1. Tl$_{2}$ErInI$_{6}$ [R3]: r2SCAN+rVV10 atomic volume 43.9 Å³ per atom
2. Sb$_{2}$O$_{5}$ [Cmmm]: r²SCAN atomic volume 13.5 Å³ per atom; vs observed: Sb2O5 (C2/c): volume 11.37 Å³/atom (diffraction)
3. C14H12Cl4Sn [C2/c]: r2SCAN+rVV10 atomic volume 12.1 Å³ per atom
4. CrIr4 [I4/m]: r²SCAN atomic volume 13.9 Å³ per atom
5. Co$_{4}$(C$_{2}$O$_{4}$)(PO$_{4}$)$_{2}$·2H$_{2}$O [P2$_{1}$/c]: r2SCAN+U+rVV10 atomic volume 9.8 Å³ per atom; vs observed: volume 10.10 Å³/atom (293 K, diffraction)
6. Na3ErSc2Se6 [C2/m]: r²SCAN atomic volume 23.7 Å³ per atom
7. Pd$_{3}$VS$_{4}$ [P$\bar{4}$3m]: r²SCAN atomic volume 22.6 Å³ per atom
8. Ta$_{2}$VB$_{4}$ [Immm]: r²SCAN atomic volume 9.8 Å³ per atom